{"formula": "Ca5Se4Te", "sg": "I4/m, #87", "xc": "r²SCAN", "lowest optical phonon frequency at Γ (imaginary shown as negative) [cm-1]": 79.48, "average ε∞": 5.260, "directionally averaged long-wavelength refractive index": 2.293, "refractive index difference ne − no": -0.001}
{"formula": "Li2ThPbSe4", "sg": "P2/m, #10", "xc": "HSE06", "computed minimum direct band gap [eV]": 2.165}
{"formula": "InGa2Al2P3Sb2", "sg": "Cm, #8", "xc": "BEEF-vdW", "volume [Å³ per atom]": 25.3}
{"formula": "Li9NSe3", "sg": "Pm-3m, #221", "case": "with the lattice vectors of Li9NS3", "xc": "DSH", "computed band gap [eV]": 3.86}
{"formula": "BaTiP2S8", "sg": "P-3, #147", "case": "biaxially strained by +4.5% in the (0001) plane", "xc": "DD-RSH-CAM", "computed minimum direct band gap [eV]": 1.942}
{"formula": "TaNO", "sg": "C2/m", "xc": "DD-r2SCANH", "computed band gap [eV]": 3.66, "experiment": "optical gap = 2.15 eV (roughly, at an unstated temperature)"}
{"formula": "Y3Sc2InN6", "sg": "C2/m, #12", "case": "+2.4% [010] uniaxial strain", "xc": "r²SCAN", "cell length a [angstrom]": 10.52, "cell parameter along the b axis [angstrom]": 4.876, "c [angstrom]": 6.648, "crystallographic density Dx [g cm⁻³]": 5.704, "average nearest-neighbor distance [angstrom]": 2.290, "minimum distance from Sc to its nearest neighbors [angstrom]": 2.223}
{"formula": "Ca2Zn2SeTe3", "sg": "Cm, #8", "xc": "r²SCAN", "mean Ca-site bond distance (CN = 4) [angstrom]": 3.074}
{"formula": "Au2AsPO8", "sg": "C2, #5", "case": "+2.4% [010] uniaxial strain", "xc": "GGA-PBEsol", "strain energy [meV atom⁻¹]": 0.173, "stress along the uniaxial loading direction (positive for tension) [GPa]": 0.158}
{"formula": "In4Al2PSb5", "sg": "P3m1", "xc": "OFR2", "enthalpy of formation [eV atom⁻¹]": -0.16}
{"formula": "YInAl2N4", "sg": "I-4, #82", "case": "biaxially strained by +3% in the (001) plane", "xc": "r²SCAN", "remark": "without LO-TO splitting", "ω_max(Γ) [cm-1]": 685}
{"formula": "Ag2Ir5", "sg": "I4/mmm, #139", "xc": "PET-MAD-S 1.6 (machine-learned potential)", "GH [GPa]": 105.0, "VRH Young's modulus [GPa]": 266.8, "elastic tensor component C11 [GPa]": 408.5, "elastic tensor component C12 [GPa]": 90.29, "elastic tensor component C13 [GPa]": 126.1, "elastic tensor component C33 [GPa]": 261.7}
{"formula": "Sr2RuH6", "sg": "Fm-3m, #225", "xc": "GGA-PBEsol", "computed band gap [eV]": 2.13}
{"formula": "Si2CN4", "sg": "Aea2", "case": "+0.5% biaxial strain in the (001) plane", "xc": "r²SCAN", "cell length a [angstrom]": 5.495, "cell parameter along the b axis [angstrom]": 13.99, "c [angstrom]": 4.840, "crystallographic density Dx [g cm⁻³]": 2.216, "average nearest-neighbor distance [angstrom]": 1.493, "minimum distance from Si to its nearest neighbors [angstrom]": 1.696, "experiment": "Si2CN4 (Aea2): a = 5.44, b = 13.58, c = 4.81 Å (powder, diffraction, on the paper's own axes)"}
{"formula": "B2NP", "sg": "P3m1, #156", "xc": "PET-OMAD-S (machine-learned potential)", "lowest optical phonon frequency at Γ (imaginary shown as negative) [cm-1]": 268.7}
{"formula": "Mg2Sc6N", "sg": "Fm-3m, #225", "xc": "r²SCAN", "enthalpy of formation [eV atom⁻¹]": -0.50}